HSE06 hybrid DFT gives sodium telluride (Fm$\bar{3}$m, #225) a computed bandgap energy of 2.8 eV.

MACE-MPA-0+D3(BJ) (machine-learned potential) gives Ba$_{2}$CaTi$_{3}$O$_{9}$ (P4/mmm, #123) a mean atomic volume of 12 Å3/atom.

GGA-PBE predicts that Fe2Si5 (P4/mmm) (-3% biaxial strain in the (001) plane) has a D(E) averaged from about 0.4 eV below to about 0.4 eV above E$_{F}$ of 0.343 states/eV per atom, a strain energy of 27.15 meV/atom and an average in-plane stress (tensile positive) of -11.77 GPa.

GGA-PBE predicts that HfZr$_{3}$O$_{8}$ (I4/mmm, #139) has a mean atomic volume of 11 Å3/atom.

GGA-PBEsol predicts that SnZn$_{3}$Hf$_{4}$O$_{12}$ (Im$\bar{3}$, #204) has a formation energy per atom of -2.7 eV/atom.

GGA-PBEsol predicts that SiSn (P3m1, #156) (-1.5% (0001) biaxial strain, out-of-plane dimension fixed) (remark: doubtful: the gap is so narrow that the bands may be inverted) has a conduction-band effective mass of 0.17 mₑ.

r²SCAN+D4 gives Ga$_{4}$TeSe$_{2}$S (P3m1, #156) (P3m1 site ordering, fraction of unlike pairs = 12%) (remark: doubtful: it includes the strain energy of another functional's geometry) a formation energy per atom of -0.6 eV/atom.

GGA-PBE predicts that GaAl$_{2}$N$_{3}$ (Pm, #6) (+1% strain applied along the [010] axis) has a computed smallest direct gap of 2.982 eV. Measurements on GaAl2N3 (alloy, P63mc) find a band gap of 4.87 eV (film, optical transmittance and reflectance).

GGA-PBE predicts that BaPbZrNbO6 (Pmm2) has a mean atomic volume of 14 Å3/atom.

AM05 gives GaBAsSb (P3m1, #156) a lowest ω$_{opt}$(Γ) (< 0 if imaginary) of 33.51 cm-1.

GGA-PBE predicts that Nb2Ta3Ru3 (R-3m) (at 6 GPa) has a lattice constant a of 5.946 Å, a cell length c of 12.83 Å, a density of 13.09 g/cm³, an average nearest-neighbour interatomic distance of 2.742 Å, a minimum distance from Ta to its nearest neighbors of 2.742 Å and a longest Ta–neighbour distance in the first coordination sphere of 2.973 Å.

GGA-PBE gives CdZn2S3 (P3m1) (+1.5% uniaxial strain along [11-20]) a lattice constant a of 3.946 Å, a cell length c of 19.51 Å, a density of 4.240 g/cm³, an average nearest-neighbour interatomic distance of 2.385 Å, a minimum distance from Cd to its nearest neighbors of 2.512 Å and a longest Cd–neighbour distance in the first coordination sphere of 2.554 Å.